Calculated properties

CdCl2, neutral point defect Va_Cd in a sheet, 36-atom supercell at +0.8% equibiaxial in-plane strain, chlorine-rich environment
functional: MACE-MPA-0 (machine-learned potential)
defect formation energy: -0.74 eV

Mg2Sc (space group P63/mmc), Ag substituting for Mg, 1 in 16
functional: PET-MAD-S 1.6 (machine-learned potential)
substitutional energy: -0.04 eV

W2MoTaN4 (space group P3m1), (11-20) slab, film 5.8 angstroms in thickness
functional: r2SCAN
near-Fermi-level density of states (DOS, window half-width ≈ 0.2 eV): 0.503 states/eV per atom

HfNbCN (space group P-6m2), neutral point defect Va_Hf, 32-atom supercell, elemental reference states
functional: PBE
remark: doubtful: it includes the strain energy of another functional's geometry
defect formation energy: 4.89 eV

pyrochlore Cd2Ta2O7
functional: PBEsol
lattice parameter a: 10.39 Å
measured: a = 10.376 Å (cubic, romeite type)

PbBr2 (space group R-3m), two-dimensional crystal, 1-layer-thick film
functional: LDA
ionization potential: 7.25 eV

Mo2Au (space group P-3m1)
functional: EAM (force field)
volume per atom: 16.5 A^3/atom

Ga2TeSe (space group P3m1), neutral point defect Cu_i, supercell of 48 atoms
functional: PBE+D4
remark: doubtful
calculated max. energy gap near E_F: 0.220 eV
measured: GaTe0.5Se0.5 (alloy, monoclinic, C2/m): band gap 1.8 eV (nanostructure, photoluminescence)

SnGeSi6O16 (space group C2), neutral point defect Va_O (site 3 of 8), supercell of 24 atoms
functional: PBE0@PBE
calculated max. energy gap near E_F: 6.199 eV
calculated HOMO-LUMO gap: 6.199 eV

BiSb3Se2Te4 (space group Cm), two-dimensional crystal, 1-layer-thick film
functional: LDA
ionization potential: 5.26 eV

YNiC2 (space group Amm2), (010) slab, film 4.5 angstroms in thickness
functional: PBEsol
work function φ: 4.16 eV

CGeSi6 (space group P3m1), (11-20) slab, film 3.7 angstroms in thickness
functional: PBE
CBM depth below vacuum: 4.38 eV

B2 NiAl (space group Pm-3m), (110) slab, film 10.2 angstroms in thickness
functional: PBE
work function φ: 4.76 eV
measured: work function 4.81 eV (CsCl structure (B2), (110) face, photoemission low-energy cutoff)

Pb2SSe (space group R-3m)
functional: PW91
calculated lowest direct band-gap energy E_dir: 0.289 eV
measured: PbS0.5Se0.5 (alloy, Fm-3m): band gap 0.33 eV (300 K)

CdHgAsI (space group R3m)
functional: MACE-MPA-0 (machine-learned potential)
remark: without LO-TO splitting
highest Γ-point phonon frequency: 196 cm^-1

KNaSe (space group F-43m), (110) slab, film 12.9 angstroms in thickness
functional: SevenNet-0 (machine-learned potential)
surface energy: 0.21 J m-2

Ge5SiN8 (space group I-4), neutral point defect H_i, 28-atom supercell, elemental reference states
functional: LDA
defect formation energy: 1.71 eV

MgCdZn2O4 (space group Pm)
functional: PBEsol
lattice parameter a: 5.321 Å
unit-cell parameter b: 3.308 Å
length of lattice vector c: 5.808 Å

Si3CGe2 (space group P3m1), (11-20) slab, film 3.6 angstroms in thickness
functional: LDA
surface energy: 0.67 J m-2

In3GaTe2Se2 (space group P3m1)
functional: PBE+D3(BJ)
lattice parameter a: 4.115 Å
length of lattice vector c: 16.94 Å

TiPtPd2Si4 (space group Pm), neutral point defect Si_Pd (11-fold site), 32-atom supercell, elemental reference states
functional: LDA
defect formation energy: 1.30 eV

As (space group Cmce), two-dimensional crystal, 1-layer-thick film
functional: PBEsol+D3(BJ)
calculated lowest direct band-gap energy E_dir: 0.256 eV
measured: bulk As (orthorhombic, Cmce): band gap 0.3 eV (approximate, electrical gap, conductivity vs temperature)

In3GaTe4 (space group Pm), two-dimensional crystal, 1-layer-thick film
functional: r2SCAN+rVV10
m_e*: 0.21 m₀

Cd4P6ICl (space group C2)
functional: PBEsol
bulk modulus B_0: 50 GPa